With HISS+SOC, we obtain for HgPb$_6$STe$_6$ (R3m, no. 160) (remark: doubtful: this method may have relaxed the cell to another structure than the given one) a mean electron mass of 0.31 electron masses.
As measured, AgAlO2 (Pna21) has a = 5.431, b = 6.98, c = 5.375 Å (diffraction, on the paper's own axes). Calculations on AgAlO2 (Pna21) (-2.4% biaxial strain in the (001) plane) with DFT-r2SCAN yield a lattice constant a of 5.264 Å, a lattice constant b of 6.803 Å, a lattice constant c of 5.544 Å, a density of 5.582 g/cm³, a mean distance to the nearest neighbour of 1.897 Å and a shortest distance from O to its first shell of neighbours of 1.752 Å.
Calculations on Rh$_2$LiGe (Fm$\bar{3}$m, no. 225) (in the unit cell of LiCu$_2$Ge) with PBEsol+DMFT yield a computed band gap of 0.0 eV.
Calculations on Ru$_2$YB$_2$ (I4/mmm, no. 139) with DFT-PBEsol yield an energy of formation of -0.5 eV per atom.